DFT results

inverse Heusler AlCoMn₂ (F-43m) was studied in r²SCAN, where its maximum local spin moment equals 3.537 μ_B.
Within HSE06, O₄TaTi (Cmc2₁) is found to have a maximum local spin moment of 0.905 μ_B.
Within LDA, MnSb₂Sr (P4/nmm) ((001) biaxial strain, ε = -0.75%) is found to have a maximum local spin moment of 3.526 μ_B. When unstrained MnSb2Sr (orthorhombic Pnma) is measured, the ordered moment is 4 μB (single crystal, for Mn, 80 K, single-crystal neutron diffraction).
AlBi₂O₆Ru (R-3) was studied in HSEsol, where its maximum local spin moment equals 0.762 μ_B.
C₂MnN₂S₂ (C2/m) (up-up-down magnetic order) was studied in HSE06+D3(BJ), where its maximum local spin moment equals 4.484 μ_B and its relative total energy (ferromagnetic start = 0) equals -29.43 meV per Mn atom. As measured, C2MnN2S2 (C2/m) has an ordered moment of 4.02 μB (for Mn, 1.5 K, neutron powder diffraction).
Within HSE06, Co₂NiO₄Si (Fmm2) is found to have a maximum local spin moment of 2.474 μ_B.
Br₃Np (P6₃/m) ((0001) biaxial strain, ε = +0.8%) was studied in HSE06, where its maximum local spin moment equals 3.841 μ_B, its strain energy per atom equals 0.356 meV atom⁻¹ and its avg. in-plane stress (+ = tension) equals 0.227 GPa.
Within AM05, Ni2GeO4 (Fd-3m) (at 7.5 GPa) is found to have a maximum local spin moment of 1.535 μ_B. In experiments on Ni2GeO4 (cubic, Fd-3m) at ambient pressure, the ordered moment is 2.2 μB (for Ni, 4.2 K).
A-type O₃Pu₂ was studied in PBEsol, where its maximum local spin moment equals 4.181 μ_B. In experiments on it, the ordered moment is 0.85 μB (β, hexagonal La2O3 type, for Pu).
Within rVV10, RhCuF6 (C2/m) (C2/m order with 33% unlike pairs) is found to have a maximum local spin moment of 0.871 μ_B and an energy per atom referenced to the C2/m-ordered phase with 100% unlike pairs of 15.68 meV atom⁻¹.
Within HSE06, Am2O2BrCl (P4mm) is found to have a maximum local spin moment of 5.974 μ_B.
Within PBEsol, Pr2PdZnO6 (R-3) is found to have a maximum local spin moment of 1.754 μ_B.
Within HSE06, Br₄Cl₂RuTl₂ (C2/m) ((010) biaxial strain, ε = -2.25%) is found to have a maximum local spin moment of 1.615 μ_B.
Within mTASK, CoInMgZr (F-43m) (keeping the MgZrIrIn lattice) (remark: doubtful) is found to have a maximum local spin moment of 1.595 μ_B.
MnO₆SSr (P312) was studied in PBEsol, where its maximum local spin moment equals 2.642 μ_B, its MAE (positive for easy axis) equals 0.014 meV atom⁻¹, its K_MCA (> 0 for an easy axis) equals 0.194 MJ/m³ and its element-resolved orbital moment for the most magnetic element equals -0.019 μ_B.
Ba₃O₇V₂ (I4/mmm) was studied in HSE06, where its maximum local spin moment equals 1.099 μ_B.
C₈H₁₂Cl₄N₄O₂V₂ (P-1) (pressure: 1 GPa) was studied in LDA+U, where its maximum local spin moment equals 1.009 μ_B.
CrF₄Ge (C2/c) (pressure: 3 GPa) was studied in r2SCAN+rVV10, where its maximum local spin moment equals 3.268 μ_B.
α-MoNiO₄ ((100) biaxial strain, ε = +1.6%) was studied in BLYP, where its maximum local spin moment equals 1.540 μ_B. Experimentally, unstrained MoNiO4 (C2/m) has an ordered moment of 1.62 μB (for Ni, 1.5 K, neutron powder diffraction).
Within LDA+U, CrNiF6 (R-3) (-1% biaxial strain in the (0001) plane) is found to have a maximum local spin moment of 1.918 μ_B.
Within PBEsol, CuFeO₂ (P6₃/mmc) (parallel spin configuration) is found to have a maximum local spin moment of 1.006 μ_B, a DOS within ~0.4 eV of E_F of 0.619 states/eV per atom and a spin polarisation in the vicinity of the Fermi level of -87.62 %. Measurements on CuFeO2 (R-3m) find an ordered moment of 4.4 μB (for Fe, by neutron diffraction).
CuF₆Zr (I4/m) was studied in HSE06, where its maximum local spin moment equals 0.866 μ_B.
Within r2SCAN+rVV10, C14H24N2NiO15P4 (C2/c) (+1% biaxial strain in the (001) plane) is found to have a maximum local spin moment of 1.685 μ_B.
AlCrF₆ (Fm-3m) was studied in LDA, where its maximum local spin moment equals 2.679 μ_B.
Within HSE06, Cr2P2O7 (P21/c) (on the lattice of Co2P2O7) is found to have a maximum local spin moment of 3.709 μ_B.
Within r2SCAN+D3(BJ)-ATM, MgVO3 (R-3) (spins alternating (10-10) planes) is found to have a maximum local spin moment of 0.776 μ_B and an energy relative to the ferromagnetically initialized configuration of -99.21 meV per V atom.
Within PBE0, fergusonite GdNbO₄ (+2% strain along [010], no Poisson relaxation) is found to have a maximum local spin moment of 6.941 μ_B.
Within LDA+U+SOC, AlAuNd (P-62m) (keeping the NdCuAl lattice) is found to have a maximum local spin moment of 3.307 μ_B and a maximum absolute site-resolved orbital moment m_orb of 3.165 μ_B.
Within HSE06, AlMn₂S₈V₃ (R-3m) (keeping the Mn₂Cr₃AlS₈ lattice) is found to have a maximum local spin moment of 4.387 μ_B.
Ba₂Fe₃O₈Y (P4/mmm) ((100) biaxial strain, ε = -0.75%) was studied in HSE06, where its maximum local spin moment equals 4.253 μ_B. As measured, unstrained Ba2Fe3O8Y (P4/mmm) has an ordered moment of 3.8 μB (for Fe, 10 K, neutron diffraction).
Within revM11, CrMg₂N₄Ta (P2/m) (+1.5% axial strain in the [100] direction) is found to have a maximum local spin moment of 2.931 μ_B.
HfS₆SnV (P3m1) (FM state) was studied in r2SCAN+D3(BJ), where its maximum local spin moment equals 1.334 μ_B.